We ran LDA on IrNiSi in F-43m and found that its volume is 13 A^3/atom.
We ran r²SCAN+D3(BJ) on SrMgSe2 in R-3m (-0.75% biaxial strain in the (0001) plane) and found that its calculated bandgap is 2.8 eV.
We ran PET-OMat-S (machine-learned potential) on Nb₂P₃Ta in P-6m2 and found that its B0 is 190 GPa.
We ran LDA on CCrTe in Pmn2₁ (-1% biaxial strain in the (010) plane) and found that its net spin moment is 0.7 μB per atom.
When a sheet of gallium mononitride is calculated with r²SCAN, the ionization potential is 5.5 eV.
We ran LDA on 2H-WSe2 in P63/mmc (-4.5% uniaxial strain along [0001], other dimensions held) and found that its energy relative to the unstrained structure is 9.266 meV per atom and its uniaxial stress (tension positive) is -3.895 GPa.
We ran PBE+D3(BJ) on AlB₃P₂Sb₂ in Pmm2 and found that its volume is 19 A^3/atom.
We ran PBE on GeHf₃O₈ in Pmm2 and found that its calculated bandgap is 2.0 eV.
We ran PBEsol on NbO₈Rb₃ in I-42m (on the lattice of K3NbO8) and found that its lowest ω_opt(Γ) (< 0 if imaginary) is 45.87 cm-1, its one-third of the trace of the high-frequency dielectric tensor is 3.030, its long-wavelength refractive index n∞ averaged over polarisation directions is 1.741 and its signed birefringence (nε − nω) is 0.007.
When Sr2RuNbO6 in P4/mmm (-2% uniaxial strain along [001]) is calculated with PBE, the net spin moment is 0.0 μB per atom.
We ran PBEsol on BiNbO₆Sn₂ in Pmm2 and found that its enthalpy of formation is -1.7 eV per atom.
We ran r²SCAN on GaN₆Sc₅ in Amm2 (-0.5% biaxial strain in the (001) plane) and found that its distance from scandium to the furthest atom in its first coordination sphere is 2.237 Å and its lattice strain perpendicular to the (001) planes is 0.546 %.
In experiments on Cu2CdGeS4 (Pmn21), the band gap is 2.05 eV (orthorhombic). When wurtzite-stannite copper cadmium germanium sulfide is calculated with PBEsol, the calculated bandgap is 0.4 eV.
When Mn2SnMoO7 in Cm (+2% biaxial strain in the (001) plane) is calculated with LDA (remark: doubtful), the conduction-band effective mass is 1.64 m_0.
We ran PBE+D3(BJ) on SbSe₄V in P-6m2 and found that its net spin moment is 0.2 μB per atom.
We ran rVV10 on TiSnSe4 in Pmn21 and found that its DOS within ~0.4 eV of EF is 0.402 states/eV per atom and its configurational energy relative to the ordered P3m1 structure containing 0% unlike pairs is 12.13 meV per atom.
When AlGa in P4/mmm (at 6 GPa) is calculated with PBE (remark: without LO-TO splitting), the highest optical phonon frequency at Γ is 274 cm-1.
When Ge₆Ta₂W in C222 (-4.5% uniaxial strain along [100], other dimensions held) is calculated with WC+SOC, the DOS within ~0.2 eV of EF is 0.312 states/eV per atom.
We ran MACE-MPA-0 (machine-learned potential) on KSbO2 in R-3m and found that its C44 is 27.37 GPa, its Poisson's ratio (Voigt–Reuss–Hill average) is 0.303, its speed of sound (longitudinal, polycrystalline) is 4.979 km/s, its shear sound speed (polycrystalline) is 2.645 km/s and its Debye temperature from elastic constants is 340.1 K.
When Cd2AsCl in R-3m is calculated with PBE, the DOS within ~0.2 eV of EF is 0.207 states/eV per atom and the ⟨vF⟩ is 5.613 10⁵ m/s.
When Al₃GaO₆ in R3 (+2% biaxial strain in the (0001) plane, other dimensions held) is calculated with PET-OMat-S (machine-learned potential), the energy relative to the unstrained structure is 12.41 meV per atom and the avg. in-plane stress (+ = tension) is 10.48 GPa.
When LiNaNb₂O₆ in R3 (+1.5% uniaxial strain along [0001]) is calculated with SevenNet-0 (machine-learned potential), the volume is 12 A^3/atom.
As measured, IrSi (MnP type, Pnma) at ambient pressure has a density of 13.067 g/cm³ (X-ray density). As measured, IrSi (Pnma) has a = 5.546 Å (powder, on the paper's own axes). When orthorhombic iridium monosilicide (at 5 GPa) is calculated with r²SCAN, the cell parameter a is 5.529 Å, the unit-cell edge length b is 3.201 Å, the cell parameter along the c axis is 6.271 Å, the ρ is 13.18 g/cm³, the mean distance to the closest neighbouring atom is 2.399 Å and the min. Si–1NN distance is 2.399 Å.
We ran PBEsol on Zn4Te3S in Cm (+1% uniaxial strain along [010]) and found that its volume is 26 A^3/atom.
We ran CHGNet 0.3.0 (machine-learned potential) on O₄TiV in Pmmm (-1.5% biaxial strain in the (001) plane, other dimensions held) and found that its energy relative to the unstrained structure is 6.996 meV per atom and its avg. in-plane stress (+ = tension) is -7.627 GPa.
We ran PBEsol on GeSi in P-6m2 (remark: doubtful: the gap is so narrow that the bands may be inverted) and found that its hole effective mass (harmonic mean over directions) is 0.170 m_0.
We ran PBEsol on Ge2SSe in P4/nmm and found that its volume is 20 A^3/atom.
When GaInS₂ in P-6m2 (+0.75% biaxial strain in the (0001) plane) is calculated with PET-OMat-S+D3(BJ) (machine-learned potential), the volume is 24 A^3/atom.
When F₃MgN₃Pt₃ in Pm is calculated with PBE, the cell parameter a is 6.334 Å, the unit-cell edge length b is 3.020 Å, the cell parameter along the c axis is 7.674 Å, the ρ is 8.436 g/cm³, the mean distance to the closest neighbouring atom is 1.924 Å and the lattice angle β of the conventional cell is 108.1 degrees.
We ran LAK on BiLi₂O₆V in P4/m (on the lattice of Li2BiNbO6) (remark: doubtful) and found that its DOS within ~0.2 eV of EF is 0.133 states/eV per atom.
When Co₂Pd in I4/mcm is calculated with vdW-DF-C09, the DOS within ~0.2 eV of EF is 1.231 states/eV per atom, the electron spin polarization in an energy window around EF is -77.02 % and the maximum spin magnetic moment on a single atom is 1.820 μ_B.
We ran Stillinger-Weber (force field) on Cd4ZnS3Se2 in R3m (+2.4% biaxial strain in the (0001) plane, other dimensions held) and found that its energy relative to the unstrained structure is 13.45 meV per atom and its avg. in-plane stress (+ = tension) is 3.462 GPa.